Computed values

the copper lanthanum telluride CuLaTe2 (No. 166) was studied in SevenNet-0 (machine-learned potential), where its volume per atom equals 28.5 Å3/atom.
Within DFT (PBE), the barium titanium tin oxide Ba2TiSnO6 (No. 38) (uniaxially strained by -1% along [001]) is found to have a volume per atom of 14.0 Å3/atom.
Within DFT-LDA, Ni3Cu3In2 (Pmm2) is found to have a volume per atom of 12.7 Å3/atom.
Within DFT (PBEsol), alpha-germanium monosulfide (No. 62) is found to have a volume per atom of 19.6 Å3/atom. Measurements on it find a volume of 20.54 Å³/atom (diffraction).